{"formula": "orthorhombic ordered Sn0.25Si0.75", "sg": "Pmn2_1, No. 31", "xc": "PBE", "crystallographic density D_x [g/cc]": 3.537, "mean NN distance [Å]": 2.418, "length of lattice vector a [Å]": 4.039, "unit-cell parameter b [Å]": 6.711, "c-axis length [Å]": 7.030, "mean separation ⟨d⟩ between silicon and its 4 closest neighbors [Å]": 2.459}
{"formula": "orthorhombic ordered Zn0.5Cd0.5Se0.5Te0.5", "sg": "Pmm2, No. 25", "case": "3:3 superlattice", "xc": "PBEsol", "crystallographic density D_x [g/cc]": 5.734, "mean NN distance [Å]": 2.585, "length of lattice vector a [Å]": 4.269, "unit-cell parameter b [Å]": 4.285, "c-axis length [Å]": 18.25, "mean separation ⟨d⟩ between cadmium and its 4 closest neighbors [Å]": 2.699}
{"formula": "Ta", "sg": "Im-3m", "xc": "PBEsol", "crystallographic density D_x [g/cc]": 16.98, "mean NN distance [Å]": 2.843, "length of lattice vector a [Å]": 3.283, "mean separation ⟨d⟩ between tantalum and its 8 closest neighbors [Å]": 2.843, "observed": "density 16.6 g/cm³ (bulk), a = 3.3 Å (bcc, bulk)"}
{"formula": "K2Cu2MnCdS4", "sg": "P-4m2", "case": "2 + 2 superlattice", "xc": "PBEsol", "crystallographic density D_x [g/cc]": 4.035, "mean NN distance [Å]": 2.631, "length of lattice vector a [Å]": 3.943, "c-axis length [Å]": 26.52, "mean separation ⟨d⟩ between manganese and its 4 closest neighbors [Å]": 2.397, "mean separation ⟨d⟩ between cadmium and its 4 closest neighbors [Å]": 2.509}
{"formula": "monoclinic ordered In0.75Ga0.25As0.5P0.5", "sg": "Pm, No. 6", "case": "2:2 superlattice", "xc": "PBEsol", "crystallographic density D_x [g/cc]": 5.121, "mean NN distance [Å]": 2.500, "length of lattice vector a [Å]": 7.192, "unit-cell parameter b [Å]": 4.155, "c-axis length [Å]": 13.80, "lattice angle β of the conventional cell [degrees]": 100.1}
{"formula": "GaAlAsP", "sg": "Pmm2", "case": "3 + 3 superlattice", "xc": "PBEsol", "crystallographic density D_x [g/cc]": 3.909, "mean NN distance [Å]": 2.403, "length of lattice vector a [Å]": 3.935, "unit-cell parameter b [Å]": 3.936, "c-axis length [Å]": 16.67, "mean separation ⟨d⟩ between phosphorus and its 4 closest neighbors [Å]": 2.379}
{"formula": "hexagonal ordered HfMo0.5W0.5N2", "sg": "P-6m2, No. 187", "case": "1:1 superlattice", "xc": "PBE", "crystallographic density D_x [g/cc]": 13.18, "mean NN distance [Å]": 2.190, "length of lattice vector a [Å]": 2.987, "c-axis length [Å]": 11.29, "mean separation ⟨d⟩ between molybdenum and its 6 closest neighbors [Å]": 2.179, "mean separation ⟨d⟩ between tungsten and its 6 closest neighbors [Å]": 2.158}
{"formula": "hexagonal CeCuSn", "sg": "P6_3/mmc, No. 194", "xc": "PBEsol", "crystallographic density D_x [g/cc]": 8.011, "mean NN distance [Å]": 2.811, "length of lattice vector a [Å]": 4.515, "c-axis length [Å]": 7.571, "mean separation ⟨d⟩ between cerium and its 12 closest neighbors [Å]": 3.221, "observed": "a = 4.582, c = 7.937 Å (295 K, Guinier X-ray powder diffraction)"}
{"formula": "orthorhombic NbWMo", "sg": "Fmm2, No. 42", "xc": "LDA", "crystallographic density D_x [g/cc]": 13.03, "mean NN distance [Å]": 2.701, "length of lattice vector a [Å]": 3.159, "unit-cell parameter b [Å]": 4.487, "c-axis length [Å]": 13.40, "mean separation ⟨d⟩ between niobium and its 8 closest neighbors [Å]": 2.754}
{"formula": "trigonal ordered InSb0.5As0.5", "sg": "P3m1, No. 156", "case": "4:4 superlattice", "xc": "PBE", "crystallographic density D_x [g/cc]": 5.361, "mean NN distance [Å]": 2.752, "length of lattice vector a [Å]": 4.528, "c-axis length [Å]": 29.75, "mean separation ⟨d⟩ between antimony and its 4 closest neighbors [Å]": 2.833, "mean separation ⟨d⟩ between arsenic and its 4 closest neighbors [Å]": 2.727}
{"formula": "dhcp palladium", "sg": "P6_3/mmc, No. 194", "xc": "PBE", "crystallographic density D_x [g/cc]": 11.49, "mean NN distance [Å]": 2.786, "length of lattice vector a [Å]": 2.786, "c-axis length [Å]": 9.157, "mean separation ⟨d⟩ between palladium and its 12 closest neighbors [Å]": 2.792, "observed": "Pd (Fm-3m): density 12.02 g/cm³ (at STP)"}
{"formula": "hexagonal titanium aluminide", "sg": "P-6m2, No. 187", "case": "3:3 superlattice", "xc": "PBEsol", "crystallographic density D_x [g/cc]": 3.802, "mean NN distance [Å]": 2.794, "length of lattice vector a [Å]": 2.901, "c-axis length [Å]": 13.45, "mean separation ⟨d⟩ between titanium and its 12 closest neighbors [Å]": 2.852, "mean separation ⟨d⟩ between aluminum and its 12 closest neighbors [Å]": 2.848, "observed": "TiAl (P4/mmm): density 3.9 g/cm³"}